Crystal; Space group; Functional; Remark; m_spin(Mn) [μ_B]; observed
As2 Mn2 Sr1; P3̄m1, trigonal; PBEsol; -; 3.27; ordered moment 3.6 μB (trigonal CaAl2Si2-type, for Mn, neutron diffraction)
CdCl2-type manganese(II) chloride; -; PBE+U; -; 4.53; -
MnPS₃ (manganese phosphorus trisulfide); C2/m, monoclinic; BLYP; it relaxed far from the starting structure; 4.24; ordered moment 4.43 μB (for Mn, by neutron diffraction)
Mn3 O8 Ta2; I4₁/a, tetragonal; PBE; -; 4.09; -